α-copper metavanadate(100) surface, 6.7 Å thick film by vdW-DF-C09 (remark: doubtful) => largest spin moment on one atom 0.255 μB
Sn3N4 (I41/amd), Al substituting for Sn (4-fold site), 1 in 12 by PBEsol+D3(BJ) => largest spin moment on one atom 0.119 μB
WMoO6 (P4cc), N substituting for O (next to 1 W), 1 in 24 by DFT (PBE) => largest spin moment on one atom 0.739 μB
AlGaAsSb (R3m), $\mathrm{Al_{As}}^{×}$ defect, 28 atoms/cell by PW91 => largest spin moment on one atom 0.000 μB
KMgNiO6I (P312), (11-20) surface, 10.4 Å film by DFT (PBEsol) (remark: doubtful) => largest spin moment on one atom 0.706 μB
Hg$_{3}$Te$_{2}$Br$_{2}$ (I2$_{1}$3), $\mathrm{Sb_{Te}}$ defect, 1-in-8 replacement by DFT (PBEsol) => largest spin moment on one atom 0.191 μB
MnSnCl6 (R3), sheet, 2 layers by rev-vdW-DF2 => largest spin moment on one atom 4.398 μB
MnK$_{2}$Te$_{2}$ (Ibam) by mBJ => largest spin moment on one atom 4.345 μB
ZrMo2O8, Nb substituting for Mo in a sheet, 16.7% Nb by DFT (PBE) (remark: doubtful: the cells may differ in a second way, such as a distortion that only some of them made, so their differences needn't come from the stated change) => largest spin moment on one atom 0.470 μB
HfO2, (001) film, about 8 Å thick, with V for the outermost Hf by DFT-LDA => largest spin moment on one atom 0.867 μB
copper chromium disulfide (CuCrS$_{2}$) (R3m), (11-20)-oriented surface, 3.5 Å thick film by DFT (PBEsol) => largest spin moment on one atom 2.538 μB
Al$_{2}$Ga$_{3}$P$_{4}$As (Imm2), $\mathrm{V_{Ga}}^{×}$ defect (next to 1 As and 3 P), 30 atoms/cell by DFT-LDA => largest spin moment on one atom 0.116 μB
CuCs$_{2}$F$_{6}$ (Fm-3m) by DFT-LDA => largest spin moment on one atom 0.491 μB
Zn$_{2}$MnTe$_{3}$ (Cm) by DFT (PBE) => largest spin moment on one atom 4.150 μB
GeCrTe$_{3}$, isolated sheet by HSEsol => largest spin moment on one atom 3.366 μB
ramsdellite manganese dioxide (Pnma) by PW91 (remark: not the ground state) => largest spin moment on one atom 2.741 μB; vs measured: MnO2 (P42/mnm): ordered moment 2.34 μB (for Mn)
WMoSe4 (P-1), Sb substituting for Mo, 1 in 4 by r2SCAN+rVV10 => largest spin moment on one atom 0.335 μB
barium nickel fluoride (BaNiF$_{4}$) (Cmc2$_{1}$) by DFT (PBE) => largest spin moment on one atom 1.760 μB; vs measured: ordered moment 1.96 μB (for Ni, 4.2 K, powder neutron diffraction)
monoclinic sodium nickel oxide(100) surface, 10.0 Å thick film by LDA+U => largest spin moment on one atom 1.077 μB
inverse Heusler Mn2CoAl (F-43m) by SCAN => largest spin moment on one atom 3.462 μB
chromium silicon telluride (CrSiTe$_{3}$) (R-3) by vdW-DF-cx => largest spin moment on one atom 3.105 μB; vs measured: ordered moment 2.8 μB (rhombohedral van der Waals layered, single crystal, for Cr, 2 K, isothermal magnetization)
GeSiN$_{2}$O (Cm), $\mathrm{V_{Ge}}^{×}$ defect, 30 atoms/cell by DFT (PBEsol) (remark: doubtful) => largest spin moment on one atom 0.405 μB
AlMg$_{11}$Sr$_{6}$Sb$_{12}$ (P31m) by DFT (PBEsol) (remark: doubtful) => largest spin moment on one atom 0.005 μB
NbTaO$_{5}$ (Pmm2), $\mathrm{N_{O}}$ defect (site 3 of 6), doped with 5% nitrogen by DFT (PBEsol) (remark: doubtful) => largest spin moment on one atom 0.521 μB